Compound & Symmetry & Theory & Result & measured \\
\hline
InCuLu & P$\bar{6}$2m & r2SCAN & Drude plasma frequency in the a direction 2.7 eV; c-axis plasma frequency 6.1 eV & - \\
NiIr2 & Immm & r2SCAN & Drude plasma frequency in the a direction 6.9 eV; plasma energy ħω_p in the b direction 6.4 eV; c-axis plasma frequency 5.7 eV & - \\
Y$_2$PS & R$\bar{3}$m & r2SCAN & plasma energy ħω_p 5.2 eV; rms Fermi velocity √⟨v_F²⟩ 0.85 ×10⁶ m/s; ω$_{log}$ 21 meV; coupling-weighted RMS phonon energy 25 meV; λ⟨ω²⟩ 180 meV²; phonon energy at which the cumulative electron-phonon coupling λ(ω) reaches half its total 19 meV & - \\
CrB-type tantalum monoboride & - & PBEsol with spin–orbit coupling & plasma energy ħω_p 4.5 eV; rms Fermi velocity √⟨v_F²⟩ 0.66 ×10⁶ m/s; ω$_{log}$ 30 meV; coupling-weighted RMS phonon energy 43 meV; λ⟨ω²⟩ 410 meV²; phonon energy at which the cumulative electron-phonon coupling λ(ω) reaches half its total 23 meV & - \\
GaAuHf & P$\bar{6}$m2 & PBEsol with spin–orbit coupling & Drude plasma frequency in the a direction 2.8 eV; c-axis plasma frequency 2.3 eV & - \\
rhombohedral trinickel carbide & - & r2SCAN & plasma energy ħω_p 3.7 eV; rms Fermi velocity √⟨v_F²⟩ 0.27 ×10⁶ m/s; total density of states at E$_F$ (spin up + spin down) 0.68 per eV per atom; electron-phonon coupling parameter λ$_{ep}$ 0.36; electron-phonon coupling parameter for transport 0.36; phonon energy ħω where cumulative λ$_{tr}$(ω) reaches λ$_{tr}$/2 18 meV & - \\
Au$_2$Na & Fd$\bar{3}$m & PBEsol with spin–orbit coupling & plasma energy ħω_p 5.4 eV; rms Fermi velocity √⟨v_F²⟩ 0.93 ×10⁶ m/s; total density of states at E$_F$ (spin up + spin down) 0.25 per eV per atom; electron-phonon coupling parameter λ$_{ep}$ 0.23; electron-phonon coupling parameter for transport 0.23; phonon energy ħω where cumulative λ$_{tr}$(ω) reaches λ$_{tr}$/2 7.8 meV & - \\
Zn$_2$PtSc$_3$ & P$\bar{3}$m1 & r2SCAN & plasma energy ħω_p 4.1 eV; rms Fermi velocity √⟨v_F²⟩ 0.43 ×10⁶ m/s; total density of states at E$_F$ (spin up + spin down) 0.64 per eV per atom; electron-phonon coupling parameter λ$_{ep}$ 0.53; electron-phonon coupling parameter for transport 0.60; phonon energy ħω where cumulative λ$_{tr}$(ω) reaches λ$_{tr}$/2 8.0 meV & - \\
Pd$_4$Ho$_3$Ge$_4$ & Immm & r2SCAN & plasma energy ħω_p 3.1 eV; rms Fermi velocity √⟨v_F²⟩ 0.33 ×10⁶ m/s; ω$_{log}$ 13 meV; coupling-weighted RMS phonon energy 15 meV; λ⟨ω²⟩ 130 meV²; phonon energy at which the cumulative electron-phonon coupling λ(ω) reaches half its total 12 meV & - \\
NiSb3 & Im-3 & PBEsol with spin–orbit coupling & plasma energy ħω_p 3.6 eV; rms Fermi velocity √⟨v_F²⟩ 0.44 ×10⁶ m/s; total density of states at E$_F$ (spin up + spin down) 0.62 per eV per atom; electron-phonon coupling parameter λ$_{ep}$ 0.44; electron-phonon coupling parameter for transport 0.44; phonon energy ħω where cumulative λ$_{tr}$(ω) reaches λ$_{tr}$/2 12 meV & - \\
Al$_2$Fe$_3$Si$_4$ & Cmcm & r2SCAN & plasma energy ħω_p 3.2 eV; rms Fermi velocity √⟨v_F²⟩ 0.54 ×10⁶ m/s; total density of states at E$_F$ (spin up + spin down) 0.16 per eV per atom; electron-phonon coupling parameter λ$_{ep}$ 0.18; electron-phonon coupling parameter for transport 0.19; phonon energy ħω where cumulative λ$_{tr}$(ω) reaches λ$_{tr}$/2 25 meV & - \\
TiP-type zirconium monophosphide & - & r2SCAN & Drude plasma frequency in the a direction 3.5 eV; c-axis plasma frequency 2.5 eV & - \\
Ni$_2$SbTe$_2$ & P6$_3$/mmc & r2SCAN & plasma energy ħω_p 3.4 eV; rms Fermi velocity √⟨v_F²⟩ 0.47 ×10⁶ m/s; ω$_{log}$ 11 meV; coupling-weighted RMS phonon energy 14 meV; λ⟨ω²⟩ 67 meV²; phonon energy at which the cumulative electron-phonon coupling λ(ω) reaches half its total 11 meV & - \\
orthorhombic NbSrO$_3$ & - & r2SCAN & plasma energy ħω_p 4.7 eV; rms Fermi velocity √⟨v_F²⟩ 0.66 ×10⁶ m/s; ω$_{log}$ 34 meV; coupling-weighted RMS phonon energy 48 meV; λ⟨ω²⟩ 530 meV²; phonon energy at which the cumulative electron-phonon coupling λ(ω) reaches half its total 39 meV & - \\
Ir$_2$GdSi$_2$ & P4/nmm & PBEsol & plasma frequency per spin channel 2.7 eV; density of states at the Fermi level per spin 0.26 per eV per atom; EPC constant λ (each spin) 0.58; λ$_{tr}$ (each spin) 0.61 & - \\
La$_3$Te$_2$S & P$\bar{3}$m1 & PBEsol with spin–orbit coupling & plasma energy ħω_p 3.8 eV; rms Fermi velocity √⟨v_F²⟩ 0.48 ×10⁶ m/s; total density of states at E$_F$ (spin up + spin down) 0.69 per eV per atom; electron-phonon coupling parameter λ$_{ep}$ 0.37; electron-phonon coupling parameter for transport 0.42; phonon energy ħω where cumulative λ$_{tr}$(ω) reaches λ$_{tr}$/2 11 meV & - \\
Ni$_8$N & Fm$\bar{3}$m & PBEsol & spin-resolved plasma frequency (majority channel) 2.2 eV; N(E$_F$) for majority spin 0.41 per eV per atom; majority-spin electron–phonon coupling constant λ 0.23; spin-resolved λ$_{tr}$ for the majority channel 0.23; plasma frequency of the minority-spin carriers 2.0 eV; N(E$_F$) for minority spin 0.70 per eV per atom & - \\
InZrRh$_2$ & I4/mmm & r2SCAN & plasma energy ħω_p 4.5 eV; rms Fermi velocity √⟨v_F²⟩ 0.67 ×10⁶ m/s; ω$_{log}$ 14 meV; coupling-weighted RMS phonon energy 16 meV; λ⟨ω²⟩ 57 meV²; phonon energy at which the cumulative electron-phonon coupling λ(ω) reaches half its total 15 meV & - \\
Zr3TiN4 & R-3m & r2SCAN & plasma energy ħω_p 7.0 eV; rms Fermi velocity √⟨v_F²⟩ 0.79 ×10⁶ m/s; total density of states at E$_F$ (spin up + spin down) 0.35 per eV per atom; electron-phonon coupling parameter λ$_{ep}$ 0.83; electron-phonon coupling parameter for transport 1.04; phonon energy ħω where cumulative λ$_{tr}$(ω) reaches λ$_{tr}$/2 25 meV & - \\
In$_8$IrLa$_2$ & P4/mmm & PBEsol with spin–orbit coupling & plasma energy ħω_p 4.3 eV; rms Fermi velocity √⟨v_F²⟩ 0.64 ×10⁶ m/s; ω$_{log}$ 10 meV; coupling-weighted RMS phonon energy 12 meV; λ⟨ω²⟩ 52 meV²; phonon energy at which the cumulative electron-phonon coupling λ(ω) reaches half its total 10 meV & - \\
RhMg$_2$ & I4/mmm & r2SCAN & plasma energy ħω_p 5.6 eV; rms Fermi velocity √⟨v_F²⟩ 0.81 ×10⁶ m/s; ω$_{log}$ 16 meV; coupling-weighted RMS phonon energy 24 meV; λ⟨ω²⟩ 93 meV²; phonon energy at which the cumulative electron-phonon coupling λ(ω) reaches half its total 15 meV & - \\
MoAlB MAB phase & Cmcm & r2SCAN & plasma energy ħω_p 3.1 eV; rms Fermi velocity √⟨v_F²⟩ 0.44 ×10⁶ m/s; total density of states at E$_F$ (spin up + spin down) 0.23 per eV per atom; electron-phonon coupling parameter λ$_{ep}$ 0.22; electron-phonon coupling parameter for transport 0.23; phonon energy ħω where cumulative λ$_{tr}$(ω) reaches λ$_{tr}$/2 30 meV & - \\
Ir$_8$Ni & I4/mmm & PBEsol with spin–orbit coupling & plasma energy ħω_p 5.3 eV; rms Fermi velocity √⟨v_F²⟩ 0.37 ×10⁶ m/s; total density of states at E$_F$ (spin up + spin down) 1.10 per eV per atom; electron-phonon coupling parameter λ$_{ep}$ 0.44; electron-phonon coupling parameter for transport 0.45; phonon energy ħω where cumulative λ$_{tr}$(ω) reaches λ$_{tr}$/2 18 meV & - \\
Pd$_2$MgCa$_2$ & Immm & r2SCAN & Drude plasma frequency in the a direction 5.5 eV; plasma energy ħω_p in the b direction 5.3 eV; c-axis plasma frequency 4.6 eV & - \\
MoW$_3$ & Fm$\bar{3}$m & r2SCAN & plasma energy ħω_p 7.3 eV; rms Fermi velocity √⟨v_F²⟩ 0.89 ×10⁶ m/s; total density of states at E$_F$ (spin up + spin down) 0.41 per eV per atom; electron-phonon coupling parameter λ$_{ep}$ 0.29; electron-phonon coupling parameter for transport 0.28; phonon energy ħω where cumulative λ$_{tr}$(ω) reaches λ$_{tr}$/2 21 meV & - \\
ZnCu$_2$Ni & P4/mmm & r2SCAN & Drude plasma frequency in the a direction 6.6 eV; c-axis plasma frequency 4.5 eV & - \\
pyrite-type platinum dibismuthide & Pa$\bar{3}$ & PBEsol with spin–orbit coupling & plasma energy ħω_p 2.1 eV; rms Fermi velocity √⟨v_F²⟩ 0.49 ×10⁶ m/s; ω$_{log}$ 8.5 meV; coupling-weighted RMS phonon energy 11 meV; λ⟨ω²⟩ 15 meV²; phonon energy at which the cumulative electron-phonon coupling λ(ω) reaches half its total 8.2 meV & - \\
zeta-Ti$_4$N$_3$ & - & r2SCAN & plasma energy ħω_p 3.6 eV; rms Fermi velocity √⟨v_F²⟩ 0.34 ×10⁶ m/s; total density of states at E$_F$ (spin up + spin down) 0.45 per eV per atom; electron-phonon coupling parameter λ$_{ep}$ 0.50; electron-phonon coupling parameter for transport 0.57; phonon energy ħω where cumulative λ$_{tr}$(ω) reaches λ$_{tr}$/2 33 meV & - \\
Fe$_6$Si & R$\bar{3}$m & PBEsol & spin-resolved plasma frequency (majority channel) 2.9 eV; N(E$_F$) for majority spin 0.67 per eV per atom; majority-spin electron–phonon coupling constant λ 0.32; spin-resolved λ$_{tr}$ for the majority channel 0.33; plasma frequency of the minority-spin carriers 2.0 eV; N(E$_F$) for minority spin 0.25 per eV per atom & - \\
Sn2Se3 & P-3m1 & r2SCAN & plasma energy ħω_p 2.6 eV; rms Fermi velocity √⟨v_F²⟩ 0.47 ×10⁶ m/s; ω$_{log}$ 8.1 meV; coupling-weighted RMS phonon energy 10 meV; λ⟨ω²⟩ 80 meV²; phonon energy at which the cumulative electron-phonon coupling λ(ω) reaches half its total 8.3 meV & - \\
B2 nickel monosilicide & - & r2SCAN & plasma energy ħω_p 5.9 eV; rms Fermi velocity √⟨v_F²⟩ 0.83 ×10⁶ m/s; total density of states at E$_F$ (spin up + spin down) 0.21 per eV per atom; electron-phonon coupling parameter λ$_{ep}$ 0.48; electron-phonon coupling parameter for transport 0.61; phonon energy ħω where cumulative λ$_{tr}$(ω) reaches λ$_{tr}$/2 12 meV & NiSi (Pnma): plasma energy 3.8 eV (Drude fit to optical constants) \\
TbRhSn & P-62m & r2SCAN & plasma energy ħω_p 3.3 eV; rms Fermi velocity √⟨v_F²⟩ 0.40 ×10⁶ m/s; ω$_{log}$ 6.4 meV; coupling-weighted RMS phonon energy 11 meV; λ⟨ω²⟩ 77 meV²; phonon energy at which the cumulative electron-phonon coupling λ(ω) reaches half its total 7.9 meV & - \\